First-principles data

Within PBEsol, with the gap widened to HSE06's, SrSnN2 (space group R-3m) (carriers: electrons) is found to have an electronic part of the relative permittivity after widening the bandgap to that of HSE06 of 6.8 and an ε_static (Eg widened to the HSE06 value) of 24.5.
Within PBE0, Cl1 F3 Sr1 (space group P-6m2) is found to have a mean atomic volume of 19.3 A^3/atom.
Within r2SCAN+rVV10, Pb1 Po2 Sn2 Te1 (space group I4/mmm) is found to have a ΔHf of -0.25 eV per atom.
2H-MoTe2 was studied in HSE06 hybrid DFT, where its calculated smallest direct band-gap energy Eg,dir equals 1.41 eV. In experiments on MoTe2 (P63/mmc), the smallest direct gap is 1.03 eV (room-temperature photoluminescence).
Ba3 Co2 N4 Yb2 (space group Pccn) was studied in r2SCAN meta-GGA, where its magnetic moment per atom equals 0.00 μB per atom.
Ag1 Li1 Rh2 Sn2 Zr2 (space group R3m) was studied in r2SCAN+rVV10, where its density ρ equals 8.89 g/cm³ and its cohesive energy of the solid equals 5.07 eV per atom.
Within r2SCAN meta-GGA, Al1 Bi1 Mg1 S4 (space group P4/nnc) is found to have a ΔHf of -0.92 eV per atom.
Ac1 O4 Ta1 (space group Pca2_1) was studied in r2SCAN meta-GGA, where its density ρ equals 9.13 g/cm³, its decomposition energy (negative if stable) equals 17 meV/atom and its cohesive energy of the solid equals 7.32 eV per atom.
Al2 Si1 (space group P6_3/mmc) was studied in r2SCAN meta-GGA, where its transport spin polarisation Pt (negative for minority spin) equals 0.00 %, its lowest Drude plasma frequency in any crystal direction equals 10.10 eV, its largest principal value of the plasma frequency tensor equals 10.30 eV, its ρλ equals 6.6 10⁻¹⁶ Ω m², its (ρλ)_min (best transport axis) equals 6.6 10⁻¹⁶ Ω m² and its ρλ along the worst axis equals 6.6 10⁻¹⁶ Ω m².
rock-salt KI was studied in r2SCAN+rVV10, where its ΔHf equals -1.69 eV per atom. Experimentally, it has a formation enthalpy of -1.699 eV/atom (298 K).
K3TmO3 (space group C2/m) was studied in HSE06 hybrid DFT, where its ΔHf equals -2.00 eV per atom.
Within r2SCAN meta-GGA, B2 Nb1 V1 (space group Amm2) is found to have a ρph(300 K) along the best-conducting direction (r2SCAN) of 10.62 μΩ cm, a ρ_max/ρ_min over crystal directions in r2SCAN of 1.51, a phonon-limited electrical resistivity at 77 K from the Ziman formula of 0.62 μΩ cm, a temperature coefficient of the phonon-limited resistivity at 300 K in r2SCAN of 0.466 % per K, a Drude relaxation time at 300 K (r2SCAN) of 23.2 fs and a r2SCAN plasma frequency of 4.16 eV.